DFT results

crystal, symmetry, case, method, mean atomic volume [Å3/atom], measured
BaGe2P2, P4_2mc, -, r2SCAN, 25, volume = 24.66 Å³/atom (diffraction)
CuIn2Mn2Pd3, R3m, -, r2SCAN, 16, -
BaSCl, Immm, -, r²SCAN+rVV10, 32, -
HP3-silicon(IV) sulfide, -, -, r2SCAN, 22, volume = 21.34 Å³/atom (diffraction)
Mn6CoRu, Cmmm, no spin, r2SCAN, 11, -
Co7Mn, Fm-3m, -, r2SCAN, 11, -
kagome iron monostannide, P6/mmm, -, r2SCAN, 18, volume = 18.15 Å³/atom (diffraction)
S3Sc4Si, Cmmm, NSP calculation, r2SCAN, 18, -
Rb2Te3Zr, P2_1/c, -, r²SCAN+rVV10, 38, -
BeGaTa, C2/m, -, r2SCAN, 13, -
CdCuGaS3, Cm, -, r²SCAN+rVV10, 20, -
Ca4N4Zr, P-1, -, r²SCAN+rVV10, 17, -
gamma-tellurium(IV) oxide, P2_12_12_1, -, r2SCAN, 16, volume = 15.23 Å³/atom (diffraction)
FeO6Si2Zn, C2/c, -, r²SCAN+U, 11, -
ordered Mg0.25Zn0.75Se, I-42m, -, HSEsol, 23, -
ordered CdTe0.875S0.125, P-42m, -, r²SCAN+rVV10, 33, -